DFT results

* half-Heusler ScNiBi: HSE06 computed bandgap energy 0.26 eV
* monoclinic Rb₂KLuF₆: HSE06 computed bandgap energy 8.38 eV
* CaZn₂As₂ in P3̄m1, #164: HSE06 computed bandgap energy 1.29 eV
* RbK2Au3Sb2 in R-3m: r2SCAN+rVV10 computed bandgap energy 1.13 eV
* H₃SI in R3m, #160: HSE06 computed bandgap energy 4.80 eV
* beta-silver mercury iodide: an optimally tuned hybrid with spin-orbit coupling computed bandgap energy 2.66 eV; vs expt.: Ag2HgI4 (I-4): band gap = 2.45 eV (nanostructure, diffuse reflectance)
* CsNaZnTe₂ in C2/c, #15: HSE06 computed bandgap energy 2.74 eV
* double perovskite cesium silver indium bromide: HSE06 computed bandgap energy 1.28 eV; vs expt.: optical gap = 2.36 eV (powder, diffuse reflectance)
* KMgSb in P4/nmm: DD-r2SCANH with spin-orbit coupling computed bandgap energy 2.17 eV
* layered perovskite Rb₂MgF₄: DD-r2SCANH with spin-orbit coupling computed bandgap energy 12.18 eV
* Na2HfF6 in P-31m: PBEsol computed bandgap energy 7.33 eV
* Sr4SnTe5 in Imm2: DD-RSH-CAM with spin-orbit coupling computed bandgap energy 1.31 eV